CeAuSn (space group P6$_{3}$mc) by DFT-r2SCAN => V/N 25 Å3/atom; vs observed: volume = 24.89 Å³/atom (diffraction)
Y4Rh7Sb6 (space group Im-3m) by DFT-r2SCAN => shear modulus of elasticity 59.7 GPa, Young's modulus E 155 GPa, Poisson ratio 0.30, mass density 8.97 g/cm3, B 131 GPa, elastic anisotropy index Aᵁ 0.09
K$_{4}$U$_{3}$MoO$_{12}$ (space group I4/mmm) by r2SCAN+U => depth of the other spin channel's band edge below the valence band maximum 1.27 eV, E$_{CBM}$(opposite spin) − E$_{CBM}$ 0.02 eV
Tl$_{5}$Se$_{2}$I (space group I4/mcm) by r2SCAN+rVV10 => m$_{e}$* (DOS) 0.55 m₀, effective conduction band density of states (300 K) 1e+19 per cm³, energy separation to the next conduction band 0.03 eV, hole effective mass 0.36 m₀, density of states effective mass of holes 0.50 m₀, hole effective density of states (Nv) at 300 K 8.8e+18 per cm³